DFT results

ZrSnO4 [I41/amd] was studied in PBE, where its lattice constant a equals 6.857 Å, its length of lattice vector c equals 6.893 Å, its D_calc equals 5.614 g/cm3, its average nearest-neighbour interatomic distance equals 1.990 Å and its min. internuclear distance equals 1.961 Å.
the Ag-Cu-Al compound Ag₂CuAl₉ [P4/mmm] was studied in PBEsol, where its lattice constant a equals 3.977 Å and its length of lattice vector c equals 12.05 Å.
Within PBEsol, InGa₅N₆ (indium gallium nitride) [Cm] is found to have a lattice constant a of 11.96 Å, a unit-cell parameter b of 3.233 Å and a length of lattice vector c of 7.720 Å.
orthorhombic platinum monogermanide was studied in PBEsol, where its lattice constant a equals 5.750 Å, its unit-cell parameter b equals 3.693 Å, its length of lattice vector c equals 6.095 Å, its D_calc equals 13.74 g/cm3, its average nearest-neighbour interatomic distance equals 2.489 Å and its average distance between Pt and its 10 nearest neighbours equals 2.736 Å. When it is measured, a = 5.75, b = 3.72, c = 6.11 Å (powder, X-ray diffraction, on the paper's own axes).
The Sn(Al) defect in ScGa₂AlN₄ (scandium gallium aluminum nitride) [P3m1] (on 1 of 4 sublattice sites) was studied in PBE, where its lattice constant a equals 3.297 Å, its length of lattice vector c equals 10.67 Å, its average distance from the dopant site to its 4 nearest neighbors equals 2.121 Å and its change in cell volume per atom equals 3.130 %.
Ga substituting for Cd in HgCdSTe [P-4m2] (25% Ga) was studied in r²SCAN, where its lattice constant a equals 4.408 Å, its length of lattice vector c equals 12.37 Å, its average distance from the dopant site to its 4 nearest neighbors equals 2.497 Å and its change in cell volume per atom equals -0.824 %.
Within r²SCAN, the Ag(Zn) defect in Cd₃ZnS₂Se₂ [P3m1] (on 1 of 4 sublattice sites) is found to have a lattice constant a of 4.150 Å, a length of lattice vector c of 13.82 Å, an average distance from the dopant site to its 4 nearest neighbors of 2.599 Å and a change in cell volume per atom of 0.602 %.
The Si(P) defect in zincblende gallium(III) phosphide (on 1 of 16 sublattice sites) was studied in PBE, where its lattice constant a equals 5.510 Å, its average distance from the dopant site to its 4 nearest neighbors equals 2.387 Å and its change in cell volume per atom equals 0.491 %.
TaSiC₂ [P3m1] (with +1.5% equibiaxial strain parallel to (0001) in the ordered crystal's frame) was studied in PBE, where its lattice constant a equals 3.270 Å and its length of lattice vector c equals 10.91 Å.
A slab cut parallel to the (110) plane of MgO (magnesia) (thickness ≈ 7 Å) was studied in PBEsol, where its lattice constant a equals 2.977 Å, its unit-cell parameter b equals 4.210 Å, its average nearest-neighbour interatomic distance equals 2.041 Å and its thickness excluding van der Waals radii equals 5.888 Å.
InGaAlSb₃ (indium gallium aluminum antimonide) [P3m1] was studied in PBE, where its lattice constant a equals 4.499 Å, its length of lattice vector c equals 11.03 Å, its D_calc equals 4.955 g/cm3, its average nearest-neighbour interatomic distance equals 2.720 Å and its min. internuclear distance equals 2.687 Å.
Within r2SCAN+D3(BJ), the Ta(Nb) defect (next to 3 S and 3 Se) in NbMoSSe₃ [P3m1] (with 16.7% tantalum) is found to have a lattice constant a of 3.345 Å, a length of lattice vector c of 25.52 Å, an average distance from the dopant site to its 6 nearest neighbors of 2.517 Å and a change in cell volume per atom of 0.018 %.